Simulation summary

AlB2N3 [Cm, No. 8], ε_biax = -1% in the (001) plane by r²SCAN+rVV10 -> volume per atom 8.4 Å3/atom
ordered Ta1.5Nb1.5Pt [R32, No. 155] by r²SCAN -> volume per atom 17.3 Å3/atom
ordered Ta0.5Nb1.5GaB [Cm, No. 8] by r²SCAN -> volume per atom 15.1 Å3/atom
TaRuAs [F-43m] by LDA -> volume per atom 16.9 Å3/atom
HfZrCO [P4/mmm] by r²SCAN -> volume per atom 12.2 Å3/atom
corundum-type V2O3 [R-3c, No. 167], ε_biax = -1.2% in the (10-10) plane by HSEsol -> volume per atom 9.8 Å3/atom [observed: unstrained V2O3 (R-3c): volume = 9.86 Å³/atom (diffraction)]
SrAg2Se2 [P-3m1, No. 164] by r²SCAN -> volume per atom 24.9 Å3/atom
ordered Si0.5Sn0.5 [P-6m2, No. 187], ε_biax = -2% in the (0001) plane by r²SCAN -> volume per atom 26.2 Å3/atom